Computed values

* HoCuS2 in Pnma, temperature: 300: Boltzmann equation in r²SCAN+rVV10 BTE-calculated mean phonon thermal conductivity κph at 300 K using the r²SCAN functional 2.32 W m⁻¹ K⁻¹, r2SCAN BTE phonon thermal conductivity κph in the direction of poorest heat conduction at 300 K 1.93 W m⁻¹ K⁻¹, lattice thermal conductivity anisotropy ratio κ_max/κ_min at 300 K (BTE, r2SCAN) 1.51, mean phonon Γ/ω (r2SCAN+vdW, 300 K) 4.0 %, wave-like tunneling fraction of the lattice thermal conductivity at 300 K from r2SCAN with van der Waals corrections 8 %
* MoAlP in I4mm: DFT (r2SCAN) crystal density 6.15 g/cc, cohesive energy Ec 4.72 eV per atom, density of states at the Fermi level 0.082 per eV per atom
* TlGeIBr2 in Cm: r²SCAN+rVV10 net spin moment 0.00 μB/atom
* Ba2Mg3MnSb4 in P3m1: r²SCAN+rVV10 electron DOS mass 1.37 m₀, smallest principal value of the conduction-band effective mass tensor 0.47 m₀, splitting between the lowest and next conduction bands at the conduction band minimum 0.04 eV, DOS effective mass md* for holes 0.71 m₀, hole effective mass in the lightest direction 0.38 m₀, maximum eigenvalue of the hole effective-mass tensor 1.68 m₀
* potassium dicyanamide in P2/c: DD-RSH-CAM offset of the lowest direct gap above the band gap calculated with DD-RSH-CAM 0.47 eV
* Mg2Ir3Ge in P63/mmc: a learned potential, Reuss's bound at 300 K, on a structure that the potential relaxed and DFT didn't MLIP-predicted bulk modulus (Reuss average) at 300 K 172 GPa
* sodium metaborate in P21/c: hybrid DFT (HSE06) calculated E_gap 6.41 eV
* LiAsF6 in R-3: r²SCAN+rVV10 (remark: without LO-TO splitting) maximum zone-center phonon frequency (no LO-TO splitting) 686 1/cm [observed: highest zone-centre phonon 712 cm⁻¹ (powder, infrared absorption)]
* Y2PtSe2 in R-3m: r²SCAN+rVV10 mean atomic volume 27.6 Å³ per atom
* HfTaNb4 in P4/mmm: linear response in PBEsol total EPC strength 1.64
* Ra2BeCl6 in Fm-3m: r²SCAN+rVV10 ΔHf -2.48 eV per atom
* A15 Mo3Ge in Pm-3n: isotropic Eliashberg theory in PBEsol isotropic Eliashberg Tc 1.0 K [observed: superconducting temperature 1.45 K (A15)]
* barium manganese arsenide in I4/mmm: r²SCAN+rVV10, averaged at 300 K average hole effective mass 0.91 m₀
* LiBaAuBiAs in P4/nmm: phonons alone in r²SCAN, at 300 K electron MFP at 300 K from r²SCAN 8.5 nm
* Sc2OsAg in Fm-3m: DFT (r2SCAN) ΔHf -0.39 eV per atom
* LiCu2Sn in P63/mmc: DFT (r2SCAN) lowest principal resistivity ρ_min at 300 K (phonon scattering only) 6.82 uOhm cm, ratio of the resistivity along the least conductive direction to that along the most conductive 1.13, r2SCAN electron-phonon resistivity at 77 K in the Ziman approximation 1.26 uOhm cm, temperature coefficient of resistivity (TCR) due to electron-phonon scattering at 300 K, calculated with r2SCAN 0.361 % per K, Drude relaxation time at 300 K (r2SCAN) 17.5 fs, unscreened plasma frequency ωp from the r²SCAN functional 6.15 eV
* CaNiGeH in P4/nmm: DFT (PBEsol) lowest principal resistivity ρ_min at 300 K (phonon scattering only) 16.46 uOhm cm, ratio of the resistivity along the least conductive direction to that along the most conductive 5.35, phonon-limited electrical resistivity at 77 K from the Ziman formula 4.15 uOhm cm, phonon-limited temperature coefficient of resistivity α (300 K) 0.36 % per K, electron mean free time in the Drude model at 300 K 11.2 fs, plasma frequency (PBEsol) 4.40 eV
* La2(N2)(CN2) in R-3m: r²SCAN+rVV10 with independent particles and HSE06's gap, at 589 nm double refraction at 589 nm (if that is longer than the direct-gap wavelength) 0.011, sub-direct-gap refractive index n(589 nm) 2.61
* LiMg6Ga in Amm2: DFT (r2SCAN) mean atomic volume 20.9 Å³ per atom
* phase III potassium nitrate: hybrid DFT (HSE06) calculated E_gap 5.12 eV
* RbBaOF in P4/mmm: r²SCAN+rVV10 net spin moment 0.00 μB/atom
* RhTe2 in Pnma: DFT (r2SCAN) mean atomic volume 24.3 Å³ per atom [observed: RhTe2 (Pa-3): volume 22.27 Å³/atom (diffraction)]
* CaIn2Sn in P4/mmm: DFT (r2SCAN) fraction of incident solar radiation absorbed by a flat surface 19 %, LSPR quality factor −ε′/ε″ (λ = 532 nm) 1.37, R(532 nm) 77 %, visible light transmittance of a film 10 nm thick 22 %, difference in %R between polarizations (λ = 532 nm) 5 points
* inverse perovskite Sc3AlN: PBEsol, quasi-harmonic to first order average linear thermal expansion coefficient at 300 K (PBEsol) 8.0 ppm/°C, average αL (PBEsol, 300–1000 K) 9.2 ppm/°C, GGA-PBEsol mean Grüneisen coefficient at 300 K 1.28, αV BT (300 K, PBEsol) 2.73 MPa/K